When the lanthanum nickel phosphide LaNi2P2 [I4/mmm, #139] is calculated with LDA, the cell volume per atom is 14.6 A^3/atom. Experimentally, LaNi2P2 (I4/mmm) has a volume of 15.47 Å³/atom (diffraction). We ran PBEsol on the sodium platinum hydride Na2PtH4 [I4/mmm, #139] (-1% isotropic strain within the (001) plane) and found that its elastic constant C33 is 50.48 GPa, its elastic constant C44 is 10.83 GPa, its energy relative to the unstrained structure is 0.598 meV/atom, its mean in-plane normal stress in the tension-positive convention is -0.572 GPa, its Poisson's ratio (Hill) is 0.282 and its v_L (polycrystal) is 3.122 km/s. We ran LDA on 3C-gallium phosphide and found that its conduction-band effective mass is 0.31 mₑ. In experiments on it, the electron mass is 0.35 m_e (zincblende, X minimum). When the scandium aluminum arsenide ScAlAs2 [P-4m2, #115] is calculated with PBEsol, the orientationally averaged effective hole mass (harmonic average) is 0.844 mₑ, the Hill shear modulus is 7.99 GPa, the Hill-averaged Young's modulus is 23.01 GPa, the elastic constant C11 is 96.46 GPa and the elastic constant C12 is 34.06 GPa. We ran PET-OMat-S (machine-learned potential) on MoSiC2 [P63mc, #186] and found that its cell volume per atom is 11.6 A^3/atom. When ordered Sc0.5In0.5N [R-3m, #166] (-1.2% isotropic strain within the (10-10) plane) is calculated with PBEsol, the v_L (polycrystal) is 7.402 km/s, the transverse sound velocity v_t of the polycrystalline aggregate is 4.196 km/s and the Debye temperature Θ_D from the average sound velocity is 612.6 K. When Ta2MoCN2 [Amm2, #38] is calculated with PET-OMat-S (machine-learned potential), the Hill shear modulus is 163.0 GPa, the Hill-averaged Young's modulus is 414.9 GPa, the Poisson's ratio (Hill) is 0.273, the v_L (polycrystal) is 6.585 km/s, the transverse sound velocity v_t of the polycrystalline aggregate is 3.681 km/s and the Debye temperature Θ_D from the average sound velocity is 541.2 K. When L12 PdCu3 (+0.8% isotropic strain within the (001) plane) is calculated with CHGNet 0.3.0 (machine-learned potential), the cell volume per atom is 12.8 A^3/atom. In the lab, unstrained PdCu3 (Pm-3m) shows a volume of 12.56 Å³/atom (diffraction). We ran r²SCAN on the cesium gold telluride CsAu3Te2 [P-3m1, #164] and found that its E_f is -0.46 eV per atom. When KN3 [R-3m] is calculated with mBJ (remark: doubtful), the orientationally averaged effective hole mass (harmonic average) is 3.876 mₑ. When InBN2 [P-4m2] (-3% biaxial strain in the (001) plane) is calculated with PBEsol, the softest optical mode frequency at q = 0 (negative if unstable) is 238.4 1/cm. We ran PBEsol on copper [Fm-3m, #225] (-1.5% isotropic strain within the (001) plane) (remark: doubtful) and found that its mean in-plane normal stress in the tension-positive convention is -3.082 GPa. We ran PBEsol+SOC on Li2O [Fm-3m] and found that its orientationally averaged effective hole mass (harmonic average) is 1.261 mₑ. When the Ti-Ga compound Ti2Ga [P63/mmc, #194] is calculated with PBE+SOC, the DOS near E_F (about ±0.2 eV) is 1.148 states/eV per atom. When the Ti-Ru-Al compound Ti2RuAl5 [P4/mmm, #123] is calculated with LAK (remark: doubtful: it includes the strain energy of another functional's geometry), the E_f is -0.39 eV per atom. We ran r²SCAN on RuIrGeV [P4mm] and found that its in-plane ρ_0 × λ (⊥ c) is 7.467 10⁻¹⁶ Ω m² and its ρ_0λ along c is 8.328 10⁻¹⁶ Ω m². We ran MS2 on BaAlGeH [P3m1] and found that its cell volume per atom is 21.3 A^3/atom. As measured, it has a volume of 21.32 Å³/atom (300 K, diffraction). When the Au-Ag-In compound Au2AgIn [P3m1, #156] is calculated with PBEsol, the cell volume per atom is 18.2 A^3/atom. We ran GW (G₀W₀@PBEsol) on cristobalite-type boron arsenate [I-4, #82] (+1.5% isotropic strain within the (001) plane) and found that its calculated band-gap energy is 7.67 eV. We ran PET-OMAD-S (machine-learned potential) on lithium nitrate [R-3c, #167] and found that its Hill shear modulus is 31.67 GPa, its Hill-averaged Young's modulus is 76.32 GPa, its elastic constant C11 is 109.9 GPa, its elastic constant C12 is 25.09 GPa, its elastic constant C13 is 13.31 GPa and its elastic constant C33 is 74.22 GPa. When NbTa [Pm-3m] is calculated with LDA, the elastic constant C44 is 42.61 GPa, the intraband plasma frequency ω_p (isotropic average) is 9.467 eV, the direction-averaged resistivity scaling figure of merit (ρ_0λ) is 3.871 10⁻¹⁶ Ω m², the Poisson's ratio (Hill) is 0.387, the v_L (polycrystal) is 4.535 km/s and the transverse sound velocity v_t of the polycrystalline aggregate is 1.949 km/s. When chalcopyrite GaAlAs2 [I-42d] is calculated with LDA, the calculated band-gap energy is 1.25 eV. We ran PBEsol on 3R-copper gallium oxide (+2.4% axial strain in the [0001] direction) and found that its lattice parameter along the a axis is 2.953 Å, its lattice constant c is 17.55 Å, its mass per unit volume is 6.210 g/cm3, its mean nearest-neighbour (NN) spacing is 1.910 Å, its min. O–1NN distance is 1.880 Å and its longest O–X distance (X = first-shell neighbor) is 2.000 Å. Experiment gives unstrained CuGaO2 (3-layer polytype, R-3m) a = 2.97, c = 17.17 Å (powder). Experiment gives unstrained CuGaO2 (R-3m) a density of 6.034 g/cm³ (X-ray). We ran r²SCAN on δ-TiCu [P4/mmm, #123] and found that its DOS near E_F (about ±0.2 eV) is 1.256 states/eV per atom and its average v_F is 3.768 10⁵ m/s. When the Ir-Rh-Cu compound IrRhCu6 [P-6m2, #187] is calculated with LDA (VWN), the DOS near E_F (about ±0.2 eV) is 0.890 states/eV per atom. When rock-salt strontium oxide (-1% isotropic strain within the (111) plane) is calculated with PBEsol+D3, the calculated minimum direct energy gap is 3.185 eV. In the lab, unstrained SrO (NaCl structure, Fm-3m) shows a smallest direct gap of 5.79 eV (2 K, at X). When CaAlSiH [P3m1, #156] (-1% isotropic strain within the (0001) plane) is calculated with PBEsol, the cell volume per atom is 16.6 A^3/atom. When the Ru-Al compound Ru2Al3 [I4/mmm, #139] is calculated with LDA, the E_f is -0.68 eV per atom. When magnesite (MgCO3) [R-3c] is calculated with PET-OMAD-S (machine-learned potential), the mean phonon thermal conductivity κ_ph at a temperature of 300 K is 16.58 W/(m·K), the lattice contribution to the thermal conductivity normal to the c axis at room temperature is 16.61 W/(m·K), the lattice contribution to the c-axis thermal conductivity at room temperature is 16.52 W/(m·K) and the mean κ_lat of the monoisotopic crystal at room temperature is 16.94 W/(m·K). Experimentally, it has a thermal conductivity of 5.83 W/(m K) (magnesite, polycrystal, 298 K, average over crystal orientations), a thermal conductivity of 5.82 W/(m K) (magnesite, 298 K, natural) and a thermal conductivity of 5.83 W/(m K) (magnesite, polycrystal, 298 K). We ran EAM (force field) on sodium [C2/m, #12] (remark: doubtful: it relaxed to a cell whose proportions differ from the given one's by over 8%) and found that its cell volume per atom is 41.2 A^3/atom. Measurements on Na (Im-3m) find a volume of 39.49 Å³/atom (293 K, diffraction). We ran PBEsol on HSE06 bands + spin-orbit coupling on rock-salt barium selenide (-0.75% isotropic strain within the (001) plane) and found that its orientation-averaged electron mobility at room temperature is 42.61 cm²/(V s), its average electron mobility μ_e parallel to the strain plane at room temperature is 42.58 cm²/(V s) and its 300 K electron mobility, perpendicular to the plane of strain is 42.68 cm²/(V s). We ran r²SCAN on NaCl-type indium monotelluride (at 3 gigapascals) and found that its calculated band-gap energy is 0.00 eV. Experimentally, InTe (tetragonal TlSe-type, I4/mcm) at ambient pressure has a band gap of 0.4 eV (77 K, scanning tunnelling spectroscopy).